Computed values

Crystal; Space group; System; Method; Remark; Calculated band gap [eV]; measured
LaNbS4; I41/a, tetragonal; -; evGW@r²SCAN; -; 2.89; -
GaAl2N3; I4/mmm, tetragonal; biaxially strained by +1.6% in the (001) plane, cell otherwise fixed; r²SCAN; -; 3.07; GaAl2N3 (alloy, P63mc): band gap 4.87 eV (film, optical transmittance and reflectance)
In2AlAs3; P63mc, hexagonal; -; HSEsol; -; 0.90; -
LuZr2N3; P-3m1, trigonal; -; r²SCAN; -; 0.00; -
In7As2Sb5; R3m, rhombohedral; under uniaxial strain of +1.5% in the [11-20] direction, other dimensions fixed; HSE; -; 0.00; -
K2Ba2GaBO6; Cm, monoclinic; -; evGW@r²SCAN; -; 5.42; -
lutetium monosilicide (LuSi); Cmcm, orthorhombic; -; OFR2; -; 0.00; band gap 0 eV (metallic, no gap)
strontium nitride bromide (Sr2NBr); R3m, rhombohedral; with the lattice vectors of Ca2NBr; RS-DDH; -; 3.15; -
K2CdSnS4; C2; -; GGA-PBEsol; -; 1.89; K2CdSnS4 (monoclinic): band gap 2.2 eV
MgLaCuZn; F-43m; -; N12-SX; -; 0.00; -
Sc3InAlN5; R3m, rhombohedral; -; B1WC; -; 1.97; -
Rh7Co; Fm-3m; -; HISS; not the ground state; 0.00; -